crystal & space group & system & functional & remark & top zone-centre optical mode [1/cm] & experiment \\
\hline
orthorhombic KAlSeTe & I212121 & +3.6% axial strain in the [010] direction & DFT (r2SCAN) & without LO-TO splitting & 376 & - \\
tetragonal lithium peroxide & P42/mnm & - & AM05 & without LO-TO splitting & 864 & LiO (P63/mmc): highest zone-centre phonon = 790 cm⁻¹ (powder, Raman) \\